When hexagonal La3Y2Bi3 (space group P63/mcm, #193) is calculated with r2SCAN+rVV10, the shear modulus is 29.0 GPa, the Young's modulus is 73.6 GPa, the Poisson ratio is 0.27, the density is 7.90 g/cm³, the hydrostatic bulk modulus is 53.4 GPa and the universal anisotropy index is 0.40.
As measured, FePd3 (atomically ordered cubic (Cu3Au type), Pm-3m) has a bulk modulus of 188 GPa (single crystal, high-pressure single-crystal neutron diffraction). When orthorhombic FePd3 (space group Imm2, #44) is calculated with r2SCAN, the shear modulus is 49.9 GPa, the Young's modulus is 137 GPa, the Poisson ratio is 0.37, the density is 10.8 g/cm³, the hydrostatic bulk modulus is 175 GPa and the universal anisotropy index is 1.0.
We ran r2SCAN on PtCu2Zn4 (space group I4/mmm) and found that its shear modulus is 51.1 GPa, its Young's modulus is 136 GPa, its Poisson ratio is 0.33, its density is 9.54 g/cm³, its hydrostatic bulk modulus is 131 GPa and its universal anisotropy index is 1.2.
In experiments on Tl2S (carlinite, R-3), the density is 8.1 g/cm³ (directly measured on natural mineral grains). We ran r2SCAN+rVV10 on trigonal Tl2S (space group P31m, #157) and found that its shear modulus is 10.7 GPa, its Young's modulus is 27.7 GPa, its Poisson ratio is 0.29, its density is 8.43 g/cm³, its hydrostatic bulk modulus is 22.1 GPa and its universal anisotropy index is 2.4.
We ran r2SCAN on hexagonal La3NiPd2Sn3 (space group P-62m, #189) and found that its shear modulus is 42.3 GPa, its Young's modulus is 109 GPa, its Poisson ratio is 0.29, its density is 8.23 g/cm³, its hydrostatic bulk modulus is 86.9 GPa and its universal anisotropy index is 0.10.
We ran r2SCAN on rhombohedral ScZr3Fe8 (space group R3m, #160) and found that its shear modulus is 81.9 GPa, its Young's modulus is 204 GPa, its Poisson ratio is 0.24, its density is 7.15 g/cm³, its hydrostatic bulk modulus is 133 GPa and its universal anisotropy index is 0.11.
When orthorhombic TlHCO2 (space group Pnna, #52) is calculated with r2SCAN, the shear modulus is 6.1 GPa, the Young's modulus is 15.8 GPa, the Poisson ratio is 0.29, the density is 5.32 g/cm³, the hydrostatic bulk modulus is 12.3 GPa and the universal anisotropy index is 2.7.
When monoclinic Ca2Pt2In3 (space group C2/m, #12) is calculated with r2SCAN, the shear modulus is 34.4 GPa, the Young's modulus is 89.9 GPa, the Poisson ratio is 0.31, the density is 8.50 g/cm³, the hydrostatic bulk modulus is 74.1 GPa and the universal anisotropy index is 0.74.
We ran r2SCAN on L10 PdZn and found that its shear modulus is 60.7 GPa, its Young's modulus is 162 GPa, its Poisson ratio is 0.33, its density is 10.2 g/cm³, its hydrostatic bulk modulus is 161 GPa and its universal anisotropy index is 1.0.
We ran r2SCAN on tetragonal Hf2VPd (space group P4/mmm, #123) and found that its shear modulus is 50.0 GPa, its Young's modulus is 134 GPa, its Poisson ratio is 0.34, its density is 11.9 g/cm³, its hydrostatic bulk modulus is 138 GPa and its universal anisotropy index is 0.13.
We ran r2SCAN on orthorhombic SrAg2Au (space group Cmcm, #63) and found that its shear modulus is 21.9 GPa, its Young's modulus is 58.8 GPa, its Poisson ratio is 0.35, its density is 9.02 g/cm³, its hydrostatic bulk modulus is 63.5 GPa and its universal anisotropy index is 0.57.
We ran r2SCAN on Hf2ZrC2 (space group R-3m) and found that its shear modulus is 70.3 GPa, its Young's modulus is 185 GPa, its Poisson ratio is 0.31, its density is 10.3 g/cm³, its hydrostatic bulk modulus is 163 GPa and its universal anisotropy index is 6.3.